Within r2SCAN, cubic Hf2OsRh in Fm-3m is found to have a volume per atom of 17.1 Å³ per atom.
Within r2SCAN, trigonal HfNSc in P3m1 is found to have a volume per atom of 15.7 Å³ per atom.
monoclinic Cu2HgSe3SnTe in Cm was studied in r2SCANh, where its volume per atom equals 25.9 Å³ per atom.
In experiments on Cu3TeS3Cl (R3m), the volume is 20.25 Å³/atom (diffraction). Within r2SCAN, Cu3TeS3Cl in R3m is found to have a volume per atom of 20.0 Å³ per atom.
Within r2SCAN+rVV10, orthorhombic SSc2Se2 in Fddd is found to have a volume per atom of 22.8 Å³ per atom.
Ni2TiIn in Fm-3m was studied in r2SCAN, where its volume per atom equals 13.9 Å³ per atom.
Measurements on CuFeO2 (R-3m) find a volume of 11.41 Å³/atom (diffraction). rhombohedral cuprous ferrite was studied in r2SCANh, where its volume per atom equals 11.3 Å³ per atom.
orthorhombic Cu2S3Si in Cmc2_1 was studied in r2SCAN, where its volume per atom equals 17.4 Å³ per atom.
orthorhombic In5Ni2Sc4 in Pbam was studied in r2SCAN, where its volume per atom equals 20.2 Å³ per atom.
Within r2SCAN+rVV10, monoclinic Cu2Ni3Se8 in C2/m is found to have a volume per atom of 18.2 Å³ per atom.
Within PBEsol, tetragonal Cd3HgSe4 in P-4m2 is found to have a volume per atom of 28.3 Å³ per atom.
K3NaSn3Se8 in P4/nbm was studied in r2SCAN+rVV10, where its volume per atom equals 30.0 Å³ per atom.